Simulation summary

Cs$_2$HgSe$_2$ (Pbam) / r2SCAN+rVV10 / theoretical density: 5.19 g/cm3 / decomposition energy ΔE$_d$ (compound minus competing phases): -37 meV atom⁻¹ / cohesive energy of the solid: 2.59 eV per atom
AgFeOBr$_2$ (P2$_1$/c), transition: Néel / r2SCAN+U+rVV10 fit to orders / Weiss constant from a fit to ordered spin states: -773 K / magnon bandwidth from energy mapping: 73 meV / magnon speed from a fit to the energies of magnetic configurations: 27.5 km s⁻¹
Na2SrP4O12 (P4/nbm) / r²SCAN / formation energy per atom: -2.57 eV per atom
Cr$_3$ReO$_8$ (Cmmm) / r²SCAN / volume per atom: 10.0 Å3/atom
FeCrO$_4$ (Pc) / r2SCAN+U / formation energy per atom: -1.66 eV per atom
MgCd$_2$MnTe$_4$ (Pmn2$_1$), species: O2 / r2SCAN+rVV10 / −ΔE$_{rxn}$ for O$_2$ uptake: 8.23 eV per molecule / relative mass taken up as O$_2$ in the first step: 2.0 %
K₂RuCl₆ (Fm3̄m, #225) / GGA-PBE / maximum on-site magnetic moment: 1.26 μB / saturation magnetic polarisation J$_s$: 0.09 T / abs((N_↑ − N_↓)/(N_↑ + N_↓)) at E$_F$: 100 % / lowest energy among non-FM spin configurations, referenced to FM: 17 meV per magnetic atom
LiErTe$_2$ (R$\bar{3}$m) / optB86b-vdW (remark: 4f levels left out) / calculated energy band gap: 0.92 eV
YMnSi (P4/nmm) / r2SCAN+rVV10 / maximum on-site magnetic moment: 3.56 μB / saturation magnetic polarisation J$_s$: 0.00 T / abs((N_↑ − N_↓)/(N_↑ + N_↓)) at E$_F$: 0.0 % / lowest energy among non-FM spin configurations, referenced to FM: -173 meV per magnetic atom
Li4NCl (R-3m) / HSE06 / formation energy per atom: -0.92 eV per atom
orthorhombic CuGeO$_3$ / r²SCAN / net spin moment: 0.00 Bohr magnetons per atom
NaFeSe$_2$ (C2/c) / r²SCAN / volume per atom: 24.6 Å3/atom
BiCo$_2$F$_9$ (C2) / r2SCAN+U / net spin moment: 0.00 Bohr magnetons per atom
Ca6Co9Ni4Sb (I4/mcm) / r²SCAN / formation energy per atom: -0.15 eV per atom
MgGeP2 (I-42d) / r2SCANh / net spin moment: 0.00 Bohr magnetons per atom
CCl$_4$ (P2$_1$/c) / r2SCAN+D4 / formation energy per atom: -0.29 eV per atom
Sr$_2$CoRhO$_6$ (C2/m) / r2SCAN+U / theoretical density: 6.03 g/cm3 / decomposition energy ΔE$_d$ (compound minus competing phases): -17 meV atom⁻¹ / density of states at the Fermi level: 0.23 per eV per atom
LiFePO4 (Cmcm) / GGA-PBE / formation energy per atom: -1.92 eV per atom; vs experiment: LiFePO4 (Pnma): formation enthalpy = -1616 kJ/mol (high-temperature drop calorimetry)
PdMoF$_5$ (Amm2) / r2SCAN+U / formation energy per atom: -2.08 eV per atom
Na2MnI4 (I-42m) / r²SCAN / maximum on-site magnetic moment: 4.45 μB / saturation magnetic polarisation J$_s$: 0.18 T / lowest energy among non-FM spin configurations, referenced to FM: 0.0 meV per magnetic atom
PdF$_3$ (R$\bar{3}$) / r²SCAN / theoretical density: 5.28 g/cm3 / decomposition energy ΔE$_d$ (compound minus competing phases): -99 meV atom⁻¹ / cohesive energy of the solid: 3.17 eV per atom
Mn$_2$Rh$_4$PtAlB$_2$ (Pmc2$_1$) / r²SCAN / maximum on-site magnetic moment: 4.20 μB / saturation magnetic polarisation J$_s$: 0.00 T / abs((N_↑ − N_↓)/(N_↑ + N_↓)) at E$_F$: 0.0 % / lowest energy among non-FM spin configurations, referenced to FM: -11 meV per magnetic atom
Mn$_2$TaO$_6$ (Cmmm) / r2SCAN+U / net spin moment: 0.78 Bohr magnetons per atom
β-Ga2Se3 (Cc) / GGA-PBE / net spin moment: 0.00 Bohr magnetons per atom